Simulation summary

* MgCdSSe (space group P3m1), at 1.5 GPa: AM05 me* 0.17 mₑ
* Ni2LaGe2 (space group I4/mmm): DFT-LDA V/N 16.5 A^3/atom
* Sn5Ge4Pb3 (space group P3m1): r²SCAN V/N 32.5 A^3/atom
* K4CdN2 (space group R-3m): r²SCAN V/N 24.9 A^3/atom
* Sn2Ge3SiN8 (space group R3m), +1.5% uniaxial strain along [0001]: PET-OMat-S (machine-learned potential) average κL at room temperature 7.902 W/m·K, phonon thermal conductivity perpendicular to the c-axis at room temperature 8.245 W/m·K, κph ∥ c at room temperature 7.217 W/m·K, directionally averaged lattice thermal conductivity at room temperature without isotope scattering 8.084 W/m·K
* Al4CN2O (space group I-42m): GGA-PBEsol theoretical bandgap 1.87 eV
* L12 Ir3Ti (space group Pm-3m): r²SCAN density of states within about 0.2 eV of the Fermi energy 0.657 states/eV per atom, average Fermi velocity 4.880 10⁵ m/s
* BiRbSeTe (space group R3m): GGA-PBEsol lowest zone-center optical phonon frequency (negative if imaginary) 54.84 cm⁻¹
* PdP2 (space group C2/c): r²SCAN V/N 16.8 A^3/atom
* Al2SrTe4 (space group I422), -1.5% (001) biaxial strain: r²SCAN V/N 33.1 A^3/atom
* In4PAs2Sb (space group P-4m2): DFT-LDA V/N 27.9 A^3/atom
* ZnSrO2 (space group P4/mmm): WC theoretical bandgap 0.00 eV; vs experiment: ZnSrO2 (Pnma): band gap = 3.95 eV (nanostructure, optical absorption edge)
* Pb2SiGeC2 (space group P3m1): r2SCAN+rVV10 density of states within about 0.4 eV of the Fermi energy 0.242 states/eV per atom
* SnGaNa (space group P63/mmc): DFT-LDA formation energy from the elements -0.12 eV atom⁻¹
* Lu4N2S2Se (space group C2/m): HSE V/N 20.6 A^3/atom
* Al3PAsSb (space group C222): GGA-PBEsol (remark: without LO-TO splitting) maximum zone-center phonon frequency (no LO-TO splitting) 402 cm⁻¹